DFT results

crystal & symmetry & system & method & remark & result & measured \\
\hline
Sc2HfMn & P4/mmm & - & r2SCAN+SOC & - & magnetic moment per atom 0.72 μ_B/atom & - \\
ordered Ga$_{0.5}$Al$_{0.5}$As$_{0.5}$Sb$_{0.5}$ & P3m1 & at 6 GPa & DFT (r2SCAN) & - & cell parameter a 4.053 Å; unit-cell parameter c 6.706 Å; density 5.107 g/cm³; ⟨d$_{NN}$⟩ 2.450 Å; shortest Al–X distance (X in the first shell) 2.445 Å; longest center-to-vertex distance in the Al coordination polyhedron 2.608 Å & - \\
BeMg$_3$Te$_4$ & Cm & - & DFT-PBEsol & - & E$_{form}$ -0.67 eV/atom & - \\
Ni$_6$Ga$_4$AlIn & I4/mmm & - & hybrid DFT (HSE06) & without LO-TO splitting & top zone-centre optical mode 263 cm-1 & - \\
GaGeSbSe$_4$ & R3m & - & DFT (LDA) & - & electronic DOS in a window of about ±0.2 eV centered on the Fermi energy 0.200 states/eV per atom & - \\
MgBe$_2$N$_2$ & P$\bar{3}$m1 & - & vdW-DF2 & - & average volume per atom 7.9 A^3/atom & volume 7.70 Å³/atom (diffraction) \\
CuSn & P6/mmm & - & DFT (r2SCAN) & without LO-TO splitting & top zone-centre optical mode 193 cm-1 & - \\
ordered Hf$_{0.5}$Zr$_{0.5}$Mo$_2$ & F$\bar{4}$3m & - & WC & - & E$_{form}$ -0.15 eV/atom & - \\
LaAg$_2$Al$_2$ & I4/mmm & under uniaxial strain of +3% in the [110] direction, other dimensions fixed & MACE-MPA-0 (machine-learned potential) & - & strain-induced change in total energy 6.563 meV/atom; uniaxial normal stress (compression negative) 3.110 GPa & - \\
A15 Mo$_3$Al & Pm$\bar{3}$n & - & DFT (r2SCAN) & - & B$_0$ 238 GPa & - \\
HfPb2 & Cmcm & - & DFT-PBEsol & - & electronic DOS in a window of about ±0.2 eV centered on the Fermi energy 0.396 states/eV per atom; Hill-averaged shear modulus G$_H$ 29.25 GPa; VRH Young's modulus 78.29 GPa; polycrystalline Poisson's ratio ν (Hill average) 0.339; longitudinal acoustic velocity (polycrystalline average) 2.987 km s⁻¹; transverse acoustic velocity v$_T$ in polycrystalline form 1.476 km s⁻¹ & - \\
ScRu$_2$RhB$_2$ & Cmmm & - & DFT (r2SCAN) & - & average volume per atom 12.5 A^3/atom & - \\